{"compound": "MnFe₂", "space_group": "Cmcm", "system": "biaxial ε_∥ = +2.4%, (100) plane", "method": "DFT (PBEsol)", "volume [Å³ per atom]": 10.3}
{"compound": "ordered Mg₀.₇₅Zn₀.₂₅O", "space_group": "Pm", "method": "r2SCANh", "calculated band gap [eV]": 4.08}
{"compound": "Y3PtGa3Si2", "space_group": "P-62m", "method": "r2SCAN meta-GGA", "volume [Å³ per atom]": 19.3}
{"compound": "KSmSe2", "space_group": "R-3m", "system": "at 0.5 GPa", "method": "PBEsol+U", "density of states within about 0.2 eV of the Fermi level [states/eV per atom]": 1.192, "mean Fermi velocity [10⁵ m/s]": 1.384, "spin polarisation near the Fermi level [%]": 68.06, "largest spin moment on one atom [μB]": 5.325}
{"compound": "ordered In₀.₂₅Al₀.₇₅Sb", "space_group": "Cm", "method": "PET-OMAD-S (machine-learned potential)", "remark": "without LO-TO splitting", "highest zone-center phonon frequency [cm⁻¹]": 316}
{"compound": "hexagonal InGaO3", "space_group": "P63/mmc", "expt.": "volume = 11.42 Å³/atom (diffraction)", "method": "PET-OMat-S (machine-learned potential)", "volume [Å³ per atom]": 12.0}
{"compound": "MgTiF6", "space_group": "Fm-3m", "method": "HSE06 hybrid DFT", "formation energy [eV per atom]": -3.68}
{"compound": "HfSi₅C₆", "space_group": "R3", "system": "biaxial ε_∥ = +1.5%, (0001) plane", "method": "DSH", "calculated band gap [eV]": 2.35}
{"compound": "HfTiCN", "space_group": "P2/m", "method": "DFT (PBEsol)", "remark": "without LO-TO splitting", "highest zone-center phonon frequency [cm⁻¹]": 699}
{"compound": "ZnBeSe₂", "space_group": "I4̄2d", "system": "+1.5% shear, axes [110] and [001]", "method": "DFT (PBEsol)", "energy relative to the unstrained cell [meV/atom]": 0.697, "shear stress [GPa]": 0.768}
{"compound": "Ta2Al3", "space_group": "C2/m", "expt.": "Ta2Al3 (phase not stated): formation enthalpy = -94.6 kJ/mol (298 K, Knudsen effusion mass spectrometry)", "method": "SevenNet-l3i5 (machine-learned potential)", "remark": "doubtful: it relaxed to a cell whose proportions differ from the given one's by over 8%", "formation energy [eV per atom]": -0.33}
{"compound": "ordered In₀.₇₅Al₀.₂₅P₀.₇₅As₀.₂₅", "space_group": "Cm", "method": "DFT (PBEsol)", "remark": "without LO-TO splitting", "highest zone-center phonon frequency [cm⁻¹]": 410}